compound  symmetry  theory  result  lab value
BiSiTe3  R-3  DFT-HSE06  calculated least direct gap 1.24 eV  band gap 0.25 eV (infrared absorption edge)
LuGeCl7  R-3  HSEsol  calculated least direct gap 6.07 eV; density 2.31 g/cm³; energy above competing phases 1 meV/atom  -
ordered K<sub>0.5</sub>Li<sub>1.5</sub>S  Pmn2<sub>1</sub>, no. 31  r2SCAN+rVV10  volume 17.7 Å³/atom  -
KRbSe  Pnma, no. 62  r2SCAN+rVV10  formation energy -1.30 eV/atom  -
MnSeO<sub>3</sub>  Pnma, no. 62  DFT-r2SCAN  largest atomic moment 4.21 μB; magnetisation 0.00 T; lead of parallel spins over the best other order -26 meV per magnetic atom  ordered moment 4.64 μB (for Mn, 2.6 K, neutron powder diffraction)
CoCu<sub>3</sub>O<sub>6</sub>  R-3, no. 148  r2SCAN+U  formation energy -0.71 eV/atom  -
Fe<sub>2</sub>YGe<sub>2</sub>  I4/mmm, no. 139  DFT-r2SCAN  largest atomic moment 2.76 μB; magnetisation 0.74 T; size of the spin polarisation at Fermi level 4 %; lead of parallel spins over the best other order 31 meV per magnetic atom  -
ordered Sr<sub>0.5</sub>Ca<sub>0.5</sub>Rh<sub>2</sub>B<sub>2</sub>  F222, no. 22  DFT-r2SCAN  shear modulus 61 GPa; Young's modulus 161 GPa  -
PdSrO<sub>3</sub>  Pnma, no. 62  DFT-r2SCAN  volume 12.4 Å³/atom  -
AuCsO  I4/mmm, no. 139  DFT-HSE06  calculated least direct gap 2.50 eV  -
PH3S  P21/c  r2SCAN+D4  volume 14.6 Å³/atom  -
MgLi<sub>4</sub>F<sub>6</sub>  C2, no. 5  DFT-r2SCAN  formation energy -3.32 eV/atom  -
Au<sub>2</sub>CuCsS<sub>2</sub>  C2/m, no. 12  DFT-HSE06  calculated band gap 2.07 eV  -
CsCl-type IrY  -  DFT-PBE  magnetic moment 0.00 μB/atom  -
Mg<sub>4</sub>Li<sub>6</sub>O<sub>7</sub>  R-3m, no. 166  DFT-r2SCAN  shear modulus 99 GPa; Young's modulus 235 GPa  -
RbPF<sub>6</sub>  R-3, no. 148  DFT-PBE  volume 16.7 Å³/atom  -